Computed values

LDA predicts that GeSi7 (space group R3m) (+2% biaxial strain in the (0001) plane, other dimensions held) has a calculated minimum direct band gap of 0.855 eV.
PBEsol predicts that hcp Cu (space group P63/mmc) has a C13 of 101.8 GPa, a C33 of 293.7 GPa and a C44 of 48.58 GPa.
r2SCAN predicts that NbSi2 (space group Cmcm) (on the lattice of ZrSi2) has a DOS near EF (about ±0.2 eV) of 0.421 states/eV per atom.
PBE+D3 gives Ga2B3N4As (space group R3m) a DOS near EF (about ±0.2 eV) of 0.134 states/eV per atom.
PBEsol predicts that Al2PAs (space group Cm) (at 3 GPa) has a d_max from As to its first coordination shell of 2.430 Å and a (V − V0)/V0 of -3.449 %.
In the lab, unstrained Na2MoO4 (cubic spinel, Fd-3m) shows a highest zone-centre phonon of 888 cm⁻¹ (powder, 300 K, Raman spectroscopy). r2SCAN predicts that α-Na2MoO4 (+2% biaxial strain in the (001) plane) (remark: without LO-TO splitting) has a highest-frequency Γ mode without LO–TO splitting of 902 cm⁻¹.
In the lab, PbTiO3 (P4mm) shows a = 3.905, c = 4.152 Å (tetragonal, 298 K) and a density of 7.9 g/cm³ (single crystal). PBE gives tetragonal PbTiO3 a unit-cell parameter a of 3.837 Å, a length of lattice vector c of 4.751 Å, a crystallographic density Dx of 7.194 g/cm^3, a mean distance to the closest neighbouring atom of 1.990 Å, a shortest Ti–neighbor distance in the first coordination shell of 1.744 Å and a d_max from Ti to its first coordination shell of 1.744 Å.
r2SCAN gives Nb2Si3C5 (space group R3m) a cell volume per atom of 11.8 Å³/atom.
PBE gives Zr12Mn5Bi (space group Immm) an E_f of -0.07 eV/atom.
MACE-MPA-0 (machine-learned potential) predicts that pyrite PtP2 has a polycrystalline longitudinal sound velocity of 6.033 km/s, a transverse sound velocity vt of the polycrystalline aggregate of 3.462 km/s and a Debye characteristic temperature from elastic data of 454.9 K.
PBEsol gives an isolated sheet of PtS2 an EA of 4.66 eV.
Measurements on MnSb (P63/mmc) find a saturation moment per atom of 1.75 μB. optB88-vdW gives hexagonal MnSb a net spin moment of 1.55 Bohr magnetons per atom.
PBEsol gives Cd5ZnS5Se (space group P3m1) a calculated minimum direct band gap of 0.711 eV.
PBE predicts that Cd4Mn2Se3Te3 (space group Pm) (-3.6% biaxial strain in the (001) plane, other dimensions held) has a mean distance to the closest neighbouring atom of 2.613 Å, a shortest Te–neighbor distance in the first coordination shell of 2.667 Å and a d_max from Te to its first coordination shell of 2.783 Å.
RPBE gives GaPSe4 (space group I-4) (-1.2% biaxial strain in the (001) plane) an electron effective mass m* of 1.26 mₑ.
Measurements on unstrained TiSi2 (Fddd) find a volume of 14.14 Å³/atom (diffraction). PET-OMat-S (machine-learned potential) predicts that C49 TiSi2 (space group Cmcm) (+1.5% biaxial strain in the (001) plane) has a cell volume per atom of 14.7 Å³/atom.
LDA (VWN) gives Ni4N (space group Pm-3m) (+0.5% biaxial strain in the (110) plane) a DOS near EF (about ±0.2 eV) of 1.585 states/eV per atom, a degree of spin polarisation around EF of -39.75 % and a largest single-site spin moment (m_max) of 0.591 μB.
LDA predicts that RbNa5S6 (space group Amm2) (+3% biaxial strain in the (010) plane) has an electron effective mass m* of 0.37 mₑ.
PBEsol predicts that Y2TaNbO8 (space group C2) (remark: doubtful) has an electron effective mass m* of 2.60 mₑ.
LDA gives Mn2IrCoGe2 (space group P-6m2) a DOS near EF (about ±0.2 eV) of 0.737 states/eV per atom, a degree of spin polarisation around EF of -3.69 % and a largest single-site spin moment (m_max) of 2.678 μB.
LDA gives GeSnO4 (space group Pmn2_1) a calculated band gap of 1.28 eV.
EAM (force field) predicts that TiCuAl2 (space group R3m) has a GH of 30.99 GPa, a polycrystalline Young's modulus (Hill) of 82.68 GPa, a C11 of 137.5 GPa, a C12 of 68.28 GPa, a C13 of 50.52 GPa and a C33 of 133.8 GPa.
r2SCAN predicts that RbN2 (space group I4/mmm) (-1.5% biaxial strain in the (100) plane) (remark: without LO-TO splitting) has a highest-frequency Γ mode without LO–TO splitting of 2013 cm⁻¹.
r2SCAN gives Ti8CN3 (space group C222) (+3.6% biaxial strain in the (001) plane, other dimensions held) a DOS near EF (about ±0.4 eV) of 0.508 states/eV per atom, an energy difference ΔE with respect to the unstrained lattice of 38.59 meV/atom and a mean in-plane stress σ∥ (positive = tensile) of 12.63 GPa.